Task: estimate the PET-OMat-S (machine-learned potential) result for TaNbN2 (P-6m2).
Answer: atomic volume 11.0 Å³ per atom

Task: estimate the SevenNet-l3i5+D3(BJ) (machine-learned potential) result for Ag2ZnSnS4 (I-42m) (+3.6% shear strain between [110] and [001]).
Answer: energy relative to the unstrained structure 1.807 meV/atom and shear stress σ_s 0.710 GPa

Task: estimate the MACE-MPA-0 (machine-learned potential) result for Ta4PBr (P4mm).
Answer: elastic stiffness coefficient c44 17.65 GPa, Hill-averaged Poisson ratio 0.260, v_L (polycrystal) 2.978 km s⁻¹, shear sound speed (polycrystalline) 1.696 km s⁻¹ and Debye temperature from elastic wave velocities 207.6 K

Q: What does DFT-PBEsol give for Ti4CN (I-4m2) (+1% uniaxial strain along [100])?
A: The lattice constant c is 8.789 Å, the mass density is 4.704 g/cc, the mean nearest-neighbor separation is 2.056 Å, the minimum first-shell distance around Ti is 2.044 Å, the longest Ti–neighbour distance in the first coordination sphere is 2.108 Å and the mean transverse strain ε_trans is -0.212 %.

Task: estimate the HSE06@PBE result for WMoS2Se2 (Cm) (+0.8% uniaxial strain along [010]).
Answer: calculated band gap 1.20 eV
In the lab, WMoS2Se2 (alloy, P63/mmc) shows an optical gap of 1.74 eV (nanostructure, UV-Vis absorbance).

Q: What does DFT-PBE give for TbV6In4Ge2 (P6/mmm)?
A: The unit-cell edge length a is 5.373 Å and the lattice constant c is 9.266 Å.

Q: What does SevenNet-0 (machine-learned potential) give for PdZr3Ni2Si3 (P3m1)?
A: The bulk modulus B is 136 GPa.

Task: estimate the DFT-PBE result for TaNbSe3 (P2_1/m).
Answer: minimum first-shell distance around Se 2.533 Å and longest Se–neighbour distance in the first coordination sphere 3.037 Å